Simulation summary

HfTiMnIr (F-43m) / r²SCAN / CIELAB lightness L* 81 / CIELAB a* (+ red, − green) 0.00 / CIELAB b* -4 / C*ab 4
CsAuPSe2S (#12) / HSE06 / computed Eg^dir 2.10 eV / computed E_gap with SO coupling 2.04 eV / computed lowest direct bandgap including spin-orbit interaction 2.07 eV
ScAu (#63) / r²SCAN / V/N 20.0 Å³/atom; vs measured: ScAu (Pm-3m): volume 19.14 Å³/atom (diffraction)
Y5Al2Bi2 (#64) / r²SCAN+rVV10 / net spin moment with SOC 0.88 μB per formula unit
SrPtIn5 (P4/mmm) / r²SCAN / 4d-projected local density of states at the Fermi level per eV per strontium atom 0.32 / 5d-projected local density of states at the Fermi level per eV per platinum atom 0.18 / 5s-projected local density of states at the Fermi level per eV per indium atom 0.070 / 5p-projected local density of states at the Fermi level per eV per indium atom 0.27
Cs2K2IrO6 (#12) / r²SCAN / cesium electric field gradient (Vzz) -10.2 ×10²¹ V/m² / electric field gradient asymmetry η at the cesium nucleus 0.43 / Cs NQCC (absolute value) 0.844 MHz / max. NQR freq. (Cs) 0.177 MHz / potassium electric field gradient (Vzz) 2.84 ×10²¹ V/m² / electric field gradient asymmetry η at the potassium nucleus 0.21
NaZr2TiF11 (#12) / r²SCAN+U / sodium electric field gradient (Vzz) 1.69 ×10²¹ V/m² / electric field gradient asymmetry η at the sodium nucleus 0.30 / Na NQCC (absolute value) 4.26 MHz / max. NQR freq. (Na) 2.16 MHz / zirconium electric field gradient (Vzz) 7.22 ×10²¹ V/m² / electric field gradient asymmetry η at the zirconium nucleus 0.55
Fe7Rh (#229) / r²SCAN / real part of the dielectric function at 633 nm 0.43 / ε2 at 633 nm 21
SrCa(CO3)2 (#26) / r²SCAN / strontium electric field gradient (Vzz) 1.99 ×10²¹ V/m² / electric field gradient asymmetry η at the strontium nucleus 0.44 / Sr NQCC (absolute value) 14.7 MHz / max. NQR freq. (Sr) 2.41 MHz / calcium electric field gradient (Vzz) -1.18 ×10²¹ V/m² / electric field gradient asymmetry η at the calcium nucleus 0.22
PdSbAs2 (#12) / r²SCAN / CIELAB lightness L* 81 / CIELAB a* (+ red, − green) 0.00 / CIELAB b* -3 / C*ab 3
KOs(PO4)2 (#148) / r²SCAN / formation energy from the elements -2.00 eV atom⁻¹
Y2AgP2O (#12) / r²SCAN / hole mass along the b-axis 0.35 m₀ / hole band mass in a direction inclined at 12° to [100] 0.38 m₀ / hole effective mass at 12° from the c* axis 0.47 m₀
MgIn4 (C2) / r²SCAN / 5s-projected electron count per In site in the occupied bands 1.3 / barycentre of the filled part of the In 5s band referenced to the Fermi energy -4.95 eV / 5p-projected electron count per In site in the occupied bands 2.0 / barycentre of the filled part of the In 5p band referenced to the Fermi energy -3.20 eV
Rh4Ga3Ge (#123) / r²SCAN / real part of the dielectric function at 633 nm 2.1 / ε2 at 633 nm 17
Nb6SI9 (P-1) / r²SCAN+rVV10 / sulfur electric field gradient (Vzz) 4.34 ×10²¹ V/m² / electric field gradient asymmetry η at the sulfur nucleus 0.21 / S NQCC (absolute value) 7.28 MHz / max. NQR freq. (S) 3.66 MHz
HfZrS6 (Pm) / r²SCAN+rVV10 / CBM effective mass 0.76 m₀